{"compound": "C14 HfMn2", "space_group": "P63/mmc", "lab value": "a = 4.995, c = 8.213 Å (diffraction)", "method": "r²SCAN", "unit-cell edge length c [Å]": 8.261}
{"compound": "NaYbS2", "space_group": "R-3m", "lab value": "a = 3.902, c = 19.91 Å (α-NaFeO2 type, X-ray diffraction)", "method": "revPBE", "a-axis lattice constant [Å]": 4.006, "unit-cell edge length c [Å]": 20.205}
{"compound": "Cd2SiO4", "space_group": "Fddd", "method": "optB88-vdW", "elastic constant C33 [GPa]": 264, "elastic constant C44 [GPa]": 21.3, "elastic constant C66 [GPa]": 39.2}
{"compound": "NaCrSi2O6 pyroxene", "method": "optB88-vdW", "computed minimum direct band gap [eV]": 2.21}
{"compound": "Tl4PbTe3", "space_group": "I4/mcm", "lab value": "a = 8.84, c = 13.06 Å (tetragonal)", "method": "revPBE+D3", "a-axis lattice constant [Å]": 8.807, "unit-cell edge length c [Å]": 13.070}
{"compound": "Ba3GeS5", "space_group": "Pnma", "lab value": "band gap = 3.0 eV (orthorhombic, single crystal)", "method": "HSEsol", "computed bandgap [eV]": 3.16}
{"compound": "zinc-blende ZnS", "lab value": "shear modulus = 33 GPa (cubic, 293 K, polycrystal average from single-crystal data), Young's modulus = 75 GPa (zincblende), Poisson's ratio = 0.29 (sphalerite, CVD material), C11 = 104.6 GPa (zincblende, 300 K), C12 = 65.34 GPa (cubic, single crystal, 298 K)", "method": "OFR2", "effective isotropic shear modulus μ [GPa]": 34.1, "isotropic modulus of elasticity E [GPa]": 89.2, "isotropic transverse contraction ratio": 0.309, "elastic constant C11 [GPa]": 105, "elastic constant C12 [GPa]": 64.0, "elastic constant C13 [GPa]": 64.0}
{"compound": "cubic CoSe2", "space_group": "Pa-3", "method": "HSE06+D3", "remark": "D3 may have made this false", "net magnetization [Bohr magnetons per atom]": 0.33}